Calculated properties

DFT-HSE06 predicts that calcium tungsten oxide (CaW$_2$O$_6$) [Pnma] has a net magnetic moment of 0.11 μB/atom. DFT-r2SCAN predicts that intermetallic La$_3$Mg$_2$Ga$_9$ [Immm] has a net magnetic moment of 0.00 μB/atom. DFT-r2SCAN predicts that Sc$_5$SiTe$_5$ [C2/m] has a net magnetic moment of 0.00 μB/atom. DFT-HSE06 gives yttrium molybdenum oxide (Y$_3$MoO$_6$) [R$\bar{3}$] a net magnetic moment of 0.00 μB/atom. DFT-r2SCAN predicts that NaCl-type NTh has a net magnetic moment of 0.00 μB/atom. DFT-PBEsol predicts that V8Sn [R-3] has a net magnetic moment of 0.00 μB/atom. r2SCANh gives rubidium terbium oxide (RbTbO$_2$) [R$\bar{3}$m] (remark: 4f moments left out) a net magnetic moment of 0.00 μB/atom. r2SCAN+U gives BiMnO(AsO4) [P-1] a net magnetic moment of 0.00 μB/atom. DFT-HSE06 predicts that SiNCl [Pca21] has a net magnetic moment of 0.00 μB/atom. r2SCAN+rVV10 gives intermetallic Sc$_2$CoCuSn$_2$ [Pmc2$_1$] a net magnetic moment of 0.00 μB/atom. r2SCAN+U predicts that CsCrS2O8 [No. 12] (remark: the magnetic order is undecided) has a net magnetic moment of 0.25 μB/atom. In experiments on CsCrS2O8 (P-3), the saturation moment per atom is 0.25 μB (powder, 1.8 K, magnetisation against field). r2SCAN+rVV10 gives CdGeRb$_2$Te$_4$ [I$\bar{4}$2m] a net magnetic moment of 0.00 μB/atom. DFT-r2SCAN gives lithium yttrium copper germanide (LiYCu$_2$Ge$_2$) [P$\bar{3}$m1] a net magnetic moment of 0.00 μB/atom. DFT-r2SCAN predicts that Fe2IrGa [F-43m] has a net magnetic moment of 1.45 μB/atom. DFT-r2SCAN predicts that defect chalcopyrite Al$_2$Te$_4$Zn has a net magnetic moment of 0.00 μB/atom. r2SCAN+rVV10 predicts that cubic BaZrO3 [Pm-3m] has a net magnetic moment of 0.00 μB/atom.